Computed values

vanadium mercury bromide VHgBr4 (space group C2/m, monoclinic) | rVV10 (remark: not the ground state; without LO-TO splitting) | highest optical phonon frequency at Γ: 230 1/cm
Bi4CdHgSiSn (space group I-4, tetragonal) | rSCAN | electronic density of states near the Fermi level (within about 0.4 eV): 0.152 states/eV per atom
Ti4RhPd intermetallic (space group P4/mmm, tetragonal) | HSE06 | incompressibility: 165 GPa
barium lanthanum bismuth oxide Ba2LaBiO6 (space group Fm-3m, cubic) | MACE-MPA-0 (machine-learned potential) | volume per atom: 18 A^3/atom
LiFeF6 (space group P312) | DD-PBE0 | largest on-site spin moment: 2.804 μB
tantalum niobium carbide TaNbC (space group Cm, monoclinic) | GGA-PBEsol | incompressibility: 271 GPa
sodium lead tin chloride Na2PbSnCl6 (space group R3, rhombohedral) | PET-MAD-S 1.6 (machine-learned potential) | incompressibility: 16 GPa
wurtzite ZnTe (space group P63mc), +1% biaxial strain in the (11-20) plane | MACE-MPA-0 (machine-learned potential) | volume per atom: 30 A^3/atom [measured: unstrained ZnTe (P63mc): volume 27.59 Å³/atom (diffraction)]
Cu3ZnO4 (space group P-43m) | GGA-PBEsol | volume per atom: 11 A^3/atom
CGeSn6 (space group P3m1, trigonal) | BEEF-vdW | volume per atom: 30 A^3/atom
KGdTe2 (space group R-3m) | GGA-PBEsol (remark: without LO-TO splitting) | highest optical phonon frequency at Γ: 145 1/cm
BeSTe3Zn3 (space group R3m, rhombohedral) | GGA-PBEsol | stiffness matrix element C13: 31.17 GPa | stiffness matrix element C33: 109.8 GPa | stiffness matrix element C44: 25.24 GPa | isotropic Poisson ratio (VRH): 0.284 | polycrystalline longitudinal sound velocity: 4.255 km s⁻¹ | transverse elastic wave velocity in the polycrystal: 2.336 km s⁻¹
NiO (space group R-3m), -2% uniaxial strain along [1-100] | mBEEF | magnetization M: 0.0 μB/atom
Ga5P4Sb (space group Cm, monoclinic) | HSE06 | min. optical phonon freq. at Γ (imag. as negative): 65.12 1/cm
BaAlGaSe4 (space group Ama2) | SOGGA11 | volume per atom: 35 A^3/atom
CsAcSeTe (space group R3m) | HSE06 | computed Eg^dir: 3.046 eV